Formula & Space group & Case & Functional & Remark & Maximum zone-center phonon frequency (no LO-TO splitting) [cm^-1] & measured \\
\hline
BaSrTi2O6 & Amm2 & on the lattice of BaCaTi2O6 & PBE & without LO-TO splitting & 713 & - \\
SnSi3O8 & P2/m & +0.75% uniaxial strain along [001] & PBEsol & without LO-TO splitting & 914 & - \\
trigonal ordered Si0.5Ge0.5 & P3m1 & - & GFN1-xTB (tight binding) & without LO-TO splitting & 435 & Si0.5Ge0.5 (diamond-type random alloy, Fd-3m): highest zone-centre phonon = 490 cm⁻¹ (film, 300 K, Raman scattering) \\
tetragonal WSi2 & - & - & PBE & without LO-TO splitting & 435 & WSi2 (I4/mmm): highest zone-centre phonon = 450 cm⁻¹ (film, Raman scattering) \\
monoclinic CuSbCl4 & C2/m & - & LDA & without LO-TO splitting & 251 & - \\
hexagonal GaN & P63/mmc & fixed AlN cell & PBE & without LO-TO splitting & 664 & unstrained GaN (F-43m): highest zone-centre phonon = 552 cm⁻¹ \\
SiO2 & Fd-3m & -0.5% biaxial strain in the (111) plane & PBEsol & without LO-TO splitting & 1196 & unstrained SiO2 (P42/mnm): highest zone-centre phonon = 966.2 cm⁻¹ (Raman) \\
trigonal ordered Sn0.5Si0.5C & P3m1 & (0001) biaxial strain, ε = -0.75% & PBEsol & without LO-TO splitting & 801 & - \\
orthorhombic Ag5CuGaSn & Pmm2 & - & PET-OMat-S (machine-learned potential) & without LO-TO splitting & 159 & - \\
trigonal ordered Cd0.25Zn0.75Se0.25Te0.75 & P3m1 & 4.5 GPa & r²SCAN & without LO-TO splitting & 220 & - \\
TaW & Cmmm & -3% uniaxial strain along [100] & PET-OMAD-S (machine-learned potential) & without LO-TO splitting & 200 & - \\
cubic Sr3CdF8 & Pm-3m & - & PBE+D3 & without LO-TO splitting & 355 & - \\
cubic ordered Ba0.5Ca0.5TiO3 & Fm-3m & (110) biaxial strain, ε = +2% & PBEsol & without LO-TO splitting & 779 & - \\
trigonal ordered Ga0.5Al0.5P0.5As0.5 & P3m1 & +1% (0001) biaxial strain, out-of-plane dimension fixed & PBEsol & without LO-TO splitting & 419 & - \\
tetragonal Sc2AlN3 & I4/mmm & (110) biaxial strain, ε = -2.4% & PBE & without LO-TO splitting & 746 & - \\
trigonal ordered SnS1.75Se0.25 & P3m1 & - & PET-OMat-S+D3(BJ) (machine-learned potential) & without LO-TO splitting & 350 & - \\